Computed values

Crystal  Space group  Case  measured  Theory  Calculated energy band gap [eV]
Mn3Pt  P-4m2  +1.5% biaxial strain parallel to (100)  unstrained Mn3Pt (cubic L1_2, Pm-3m): band gap 0 eV (metallic, no gap)  r2SCAN meta-GGA  0.00
CuS2O7  P-1  -  -  B3PW91  3.87
Hg2SeTe  P3m1  keeping the Cd2SeTe lattice  -  HSE06 hybrid DFT  0.00
LaMgAl4  F-43m  -  -  HSE06 hybrid DFT  0.00